DFT results

## MgLa2S4 (Fd-3m), at 1.5 GPa
PET-OMat-S (machine-learned potential) results
remark: without LO-TO splitting
highest optical phonon frequency at Γ: 300 1/cm

## ScTlS2 (P63/mmc), -1.2% biaxial strain in the (10-10) plane
GGA-PBE results
unit cell dimension c: 14.83 angstrom
calculated density: 5.621 g/cm^3
mean NN distance: 2.743 angstrom
minimum first-shell coordination distance d_min of Tl: 3.173 angstrom
maximum distance from Tl to its first-shell neighbors: 3.185 angstrom
out-of-plane strain normal to (10-10): 0.812 %
lab value: unstrained ScTlS2 (P63/mmc): a = 3.761, c = 14.942 Å (powder)

## KRbInLiCl6 (F-43m)
r²SCAN results
remark: doubtful
directionally averaged hole effective mass (harmonic mean): 1.374 m_e

## CdAl2O4 (Cmcm)
GGA-PBEsol results
formation energy from the elements: -2.5 eV atom⁻¹
lab value: CdAl2O4 (Fd-3m): formation enthalpy = -1917 kJ/mol (298 K, Kubaschewski's thermochemical tables)

## CdVN2 (R-3m)
MACE-MPA-0 (machine-learned potential) results
G_Hill: 45.54 GPa
modulus of elasticity (Hill average): 125.7 GPa
elastic modulus C11: 262.2 GPa
elastic modulus C12: 113.7 GPa
elastic modulus C13: 137.0 GPa
elastic modulus C33: 266.2 GPa

## Fe2CoNi (Cmmm)
MACE-MPA-0 (machine-learned potential) results
G_Hill: 56.34 GPa
modulus of elasticity (Hill average): 150.5 GPa
Poisson's ratio (Hill): 0.335
isotropic aggregate V_P: 5.231 km/s
aggregate shear-wave velocity V_S: 2.604 km/s
elastic Debye temperature θ_D: 385.9 K

## CdBeSeTe (Pmm2)
PBE+D3 results
remark: doubtful: it includes the strain energy of another functional's geometry
formation energy from the elements: -0.5 eV atom⁻¹

## AlBSb2 (P3m1)
WC results
remark: doubtful: it includes the strain energy of another functional's geometry
formation energy from the elements: 0.3 eV atom⁻¹

## KMgLaWO6 (F-43m)
PBE0@PBE results
theoretical smallest valence-to-conduction band gap at the same k-point: 5.362 eV

## MgZn2Te3 (P3m1)
rSCAN results
theoretical smallest valence-to-conduction band gap at the same k-point: 1.860 eV

## IrRu2Co (P-6m2)
GGA-PBE results
remark: doubtful: it includes the strain energy of another functional's geometry
formation energy from the elements: 0.1 eV atom⁻¹

## ordered W0.5Mo0.5O3 (P21)
WC results
formation energy from the elements: -2.2 eV atom⁻¹

## TiGeSiN4 (Pm)
PET-OMAD-S+D3(BJ) (machine-learned potential) results
remark: without LO-TO splitting
highest optical phonon frequency at Γ: 966 1/cm

## BaPbHf2O6 (P4/mmm), -2.4% biaxial strain in the (001) plane, other dimensions held
GGA-PBEsol results
m_e*: 0.63 m_e

## MnGeO3 (R3c), -2.4% biaxial strain in the (0001) plane
RPBE results
net magnetization: 0.0 Bohr magnetons per atom

## HfTi3VN5 (Cm), +1% biaxial strain in the (100) plane
r²SCAN results
mean atomic volume: 10 Å3/atom

## Mo3S4Se2, free-standing 2D crystal, +1% biaxial strain in its plane
r²SCAN results
remark: doubtful
ionization energy: 6.1 eV

## paraelectric LiNbO3 (R-3c), +1.5% biaxial strain in the (0001) plane
LDA results
mean atomic volume: 10 Å3/atom
lab value: unstrained LiNbO3 (R-3c): volume = 10.29 Å³/atom (diffraction)

## rutile TiO2 (P42/mnm), -0.5% biaxial strain in the (001) plane
r²SCAN results
static dielectric constant κ: 350
lab value: unstrained TiO2 (rutile, P42/mnm): static permittivity = 104 (ceramic, microwave frequency)

## PdNi3Ge2Si2 (Pm)
PET-MAD-S 1.6 (machine-learned potential) results
mean atomic volume: 13 Å3/atom

## La2NiInSb4 (P-4m2)
GGA-PBE results
density of electronic states g(E) within roughly 0.2 eV on either side of the Fermi level: 0.301 states/eV per atom

## EuMg2Bi2 (P-3m1), +2.4% biaxial strain in the (0001) plane, other dimensions held
GGA-PBEsol results
net magnetization: 1.4 Bohr magnetons per atom
lab value: unstrained EuMg2Bi2 (trigonal CaAl2Si2-type, P-3m1): saturation moment per atom = 1.36 μB (single crystal, 2 K, SQUID magnetometry)

## NaKTaNbO6 (R3)
MACE-MPA-0 (machine-learned potential) results
formation energy from the elements: -2.7 eV atom⁻¹

## WMoSe2Te2 (P3m1), +2.25% biaxial strain in the (0001) plane, other dimensions held
PBE0 results
theoretical smallest valence-to-conduction band gap at the same k-point: 2.182 eV

## ordered W0.5Mo0.5Se2 (P-6m2)
PBEsol0 results
theoretical bandgap energy: 2.0 eV
lab value: W0.5Mo0.5Se2 (monolayer, P63/mmc): optical gap = 1.63 eV (monolayer, 12 K, photoluminescence)

## Ga2Al2PSb3 (Pm)
MACE-MPA-0+D3(BJ) (machine-learned potential) results
remark: without LO-TO splitting
highest optical phonon frequency at Γ: 408 1/cm

## AgInCuSn (Pm), at 2 GPa
GGA-PBE results
maximum distance from Sn to its first-shell neighbors: 3.295 angstrom
relative volume variation: -3.172 %

## Ru3NiGeSi3 (Pm)
GGA-PBEsol results
formation energy from the elements: -0.5 eV atom⁻¹

## Rb2TeCl3Br3 (R3m), +4.5% uniaxial strain along [11-20]
GGA-PBE results
directionally averaged hole effective mass (harmonic mean): 1.679 m_e

## Y2LuScO6 (P3m1), P3m1 order with 40% unlike pairs
SevenNet-l3i5 (machine-learned potential) results
mean atomic volume: 13 Å3/atom

## CdHgAsF (P-6m2)
PBE+D3 results
mean atomic volume: 24 Å3/atom

## Cu2O3 (Pn-3m)
LDA results
remark: without LO-TO splitting
highest optical phonon frequency at Γ: 613 1/cm